Calculated properties

## FeB-type LaSi in Pnma
BLYP results
lattice constant a: 8.618 Å
lattice constant b: 4.086 Å
lattice constant c: 6.160 Å
expt.: a = 8.392, b = 3.999, c = 6.062 Å (X-ray diffraction, on the paper's own axes)

## SmNbO4 in C2/c
r²SCAN+D4 results
lattice constant a: 7.185 Å
lattice constant b: 11.165 Å
lattice constant c: 5.140 Å
cell angle β: 131.61 degrees
expt.: b = 11.18 Å (powder XRD, on the paper's own axes)

## V4KO10 in Cmcm, #63
PBE+D3 results
lattice constant a: 3.661 Å
lattice constant b: 11.441 Å
lattice constant c: 19.081 Å
expt.: a = 3.678, b = 11.612, c = 18.633 Å (diffraction, on the paper's own axes)

## iron digermanide in I4/mcm, #140
GGA-PBEsol results
lattice constant a: 5.822 Å
lattice constant c: 4.876 Å
expt.: a = 5.911, c = 4.951 Å (CuAl2 type)

## Pd2ZrIn in Fm-3m
revPBE results
lattice constant a: 6.666 Å
expt.: a = 6.536 Å (polycrystal, powder XRD)

## CsCl-type RhGd
PBE0 results
lattice constant a: 3.461 Å
expt.: a = 3.44 Å (CsCl type)

## magnesiochromite (magnesium chromite)
GGA-PBEsol results
lattice constant a: 8.294 Å
expt.: a = 8.333 Å (picrochromite, spinel, 299 K, X-ray diffraction)

## tongbaite (chrome carbide)
vdW-DF-cx results
lattice constant a: 5.436 Å
lattice constant b: 2.771 Å
lattice constant c: 11.374 Å
expt.: a = 5.533, b = 2.829, c = 11.472 Å (diffraction, on the paper's own axes)

## SnBa2CsS4Cl in P21/c, #14
r²SCAN+rVV10 results
lattice constant a: 9.986 Å
lattice constant b: 8.824 Å
lattice constant c: 12.534 Å
cell angle β: 90.74 degrees

## MgFe2O4 in Imma
r²SCAN results
lattice constant a: 5.894 Å
lattice constant b: 5.929 Å
lattice constant c: 8.342 Å

## orthorhombic platinum monogermanide
AM05 results
lattice constant a: 5.718 Å
lattice constant b: 3.701 Å
lattice constant c: 6.076 Å
expt.: a = 5.732, b = 3.701, c = 6.088 Å (diffraction, on the paper's own axes)

## MnCu6La4S10 in P-1, #2
BLYP results
lattice constant a: 6.798 Å
lattice constant b: 7.500 Å
lattice constant c: 9.060 Å
cell angle α: 83.90 degrees
cell angle β: 74.71 degrees
cell angle γ: 89.14 degrees

## body-centered cubic tungsten
r²SCAN results
lattice constant a: 3.167 Å
expt.: a = 3.16 Å (powder, Debye-Scherrer X-ray diffraction)

## rocksalt magnesium oxide
HSE06+D3 results
lattice constant a: 4.151 Å
expt.: a = 4.21 Å (rock-salt, 298 K)

## Pb2V3O18Se5 in Pnma, #62
GGA-PBEsol results
lattice constant a: 16.751 Å
lattice constant b: 10.695 Å
lattice constant c: 9.026 Å
expt.: a = 17.013, b = 10.71, c = 9.059 Å (293 K, diffraction, on the paper's own axes)

## pyrite-type osmium disulfide
HSE results
lattice constant a: 5.601 Å
expt.: a = 5.619 Å (pyrite)